DFT-r2SCAN gives orthorhombic UScO3 [Imma, #74] a largest local moment of 2.38 Bohr magnetons and a saturation magnetisation μ_0M_s of 0.53 T. r2SCAN+rVV10 predicts that monoclinic IrTe2I [P21/c, #14] has a mass density of 8.44 g/cm³ and an E_coh per atom of 3.84 eV/atom. DFT-r2SCAN gives Cs2CeO3 [Cmc21] an atomic volume of 24.1 A^3/atom. DFT-r2SCAN predicts that tetragonal CaLi2SiO4 [I-42m, #121] has a net spin moment of 0.00 Bohr magnetons per atom. DFT-r2SCAN predicts that tetragonal PuH3 [I4/mmm, #139] has a largest local moment of 4.36 Bohr magnetons, a saturation magnetisation μ_0M_s of 0.00 T, an absolute DOS spin polarization at EF of 0.0 % and an E(lowest non-FM order) − E(FM) of -7 meV per magnetic atom. DFT-r2SCAN gives tetragonal NbTiSi [I4/mmm, #139] a calculated band gap Eg of 0.00 eV. DFT-HSE06 predicts that triclinic Lu2Na3Cl9 [P1, #1] has a calculated minimum vertical gap between the valence and conduction bands of 6.66 eV. DFT-PBEsol predicts that Th2OsN4 [I4/mmm] has an atomic volume of 14.3 A^3/atom. DFT-PBE gives K2NiAs2 [I41/amd] an atomic volume of 27.7 A^3/atom. Measurements on K2NiAs2 (Cmcm) find a volume of 26.32 Å³/atom (diffraction). DFT-r2SCAN predicts that hexagonal Cu3Mn3BAs2 [P-62m, #189] has a calculated band gap Eg of 0.00 eV. DFT-PBE predicts that tetragonal Cr2BiAgO8 [I-4, #82] has a net spin moment of 0.00 Bohr magnetons per atom. DFT-HSE06 predicts that Na4TiS4 [I-42m] has a calculated band gap Eg of 3.47 eV. DFT-r2SCAN predicts that K4CrMoO8 [P21/m] has a mass density of 2.93 g/cm³, a decomposition energy (negative if stable) of 11 meV per atom and an E_coh per atom of 4.72 eV/atom. DFT-PBE gives monoclinic GdCs5S4 [C2/c, #15] an atomic volume of 46.2 A^3/atom. DFT-r2SCAN predicts that monoclinic Mo2KCl5F2 [C2, #5] has a net spin moment of 0.00 Bohr magnetons per atom. DFT-r2SCAN predicts that orthorhombic Co2CaLiB2 [Cmmm, #65] has a net spin moment of 0.23 Bohr magnetons per atom.